Calculated properties

Experiment gives unstrained Sb2SeTe2 (rhombohedral tetradymite-type, R-3m) a highest zone-centre phonon of 168 cm⁻¹ (300 K, polarised micro-Raman). At the MACE-MPA-0+D3(BJ) (machine-learned potential) level, tetradymite-type Sb$_2$SeTe$_2$ (+1.5% (0001) biaxial strain) (remark: without LO-TO splitting) shows a maximum zone-center phonon frequency (no LO-TO splitting) of 175 cm⁻¹.
According to WC, CdO$_2$Zn (No. 115) (under +3% shear between [110] and [001]) (remark: without LO-TO splitting) has a maximum zone-center phonon frequency (no LO-TO splitting) of 508 cm⁻¹.